Simulation summary

Within MACE-MPA-0 (machine-learned potential), half-Heusler YAuSn is found to have an incompressibility of 84 GPa.
MgGeN2 in R3m was studied in DFT (PBEsol), where its incompressibility equals 139 GPa.
Within PET-OMAD-S (machine-learned potential), K5CsS6 in No. 38 is found to have an incompressibility of 19 GPa.
Within DFT (PBEsol), Cu3AgCl4 in No. 215 is found to have an incompressibility of 56 GPa.
Within DFT (PBEsol), CdHgSTe in No. 156 is found to have an incompressibility of 48 GPa.
Li2TlPb in No. 225 was studied in DFT (PBEsol), where its incompressibility equals 34 GPa.
ordered Sc0.5In0.5N in No. 166 was studied in DFT (PBEsol), where its incompressibility equals 193 GPa.
Within DFT (PBE), YIn2N3 in No. 164 (at the lattice parameters of YSc2N3) is found to have an incompressibility of 223 GPa.
Within PET-OMAD-S (machine-learned potential), palladium monosilicide (PdSi) in No. 194 is found to have an incompressibility of 158 GPa.
ordered Mg0.5Zn0.5Se in No. 31 was studied in SevenNet-0+D3(BJ) (machine-learned potential), where its incompressibility equals 55 GPa.
Within PBE+D3(BJ), In2SbI in No. 186 is found to have an incompressibility of 17 GPa.
Within DFT (PBEsol), ordered In0.5Al0.5N in No. 156 is found to have an incompressibility of 162 GPa.
Within SevenNet-0 (machine-learned potential), InGaAl2O6 in No. 8 is found to have an incompressibility of 148 GPa.
rock salt boron nitride was studied in r2SCAN+rVV10, where its incompressibility equals 400 GPa. In the lab, BN (zinc blende, F-43m) shows a bulk modulus of 395 GPa (single crystal, 295 K, x-ray diffraction in diamond anvil cell).
Within DFT (PBE), AgSe3 in No. 123 is found to have an incompressibility of 39 GPa.
Within PET-MAD-S 1.6 (machine-learned potential), Li2BiNbO6 in R3 is found to have an incompressibility of 123 GPa.
In3P2As in No. 44 was studied in PET-OMat-S+D3(BJ) (machine-learned potential), where its incompressibility equals 61 GPa.
Within SevenNet-0 (machine-learned potential), CsZnCl3 in No. 166 is found to have an incompressibility of 21 GPa.
Within MEAM (force field), Mn5Fe3 in No. 139 is found to have an incompressibility of 150 GPa.
Within PET-OMAD-S (machine-learned potential), rock-salt NbC in Fm-3m is found to have an incompressibility of 265 GPa. Experiment gives it a bulk modulus of 296 GPa.
Within GFN1-xTB (tight binding), face-centered cubic elemental rhodium is found to have an incompressibility of 194 GPa. When it is measured, the bulk modulus is 270.4 GPa (300 K).
GeTiO3 in No. 221 was studied in WC, where its incompressibility equals 198 GPa.
Within DFT (PBEsol), CrNbC2 in No. 123 is found to have an incompressibility of 276 GPa.
Within GFN1-xTB (tight binding), ordered TiS1.5Se0.5 in No. 156 (remark: doubtful: it relaxed to a cell whose proportions differ from the given one's by over 8%) is found to have an incompressibility of 47 GPa.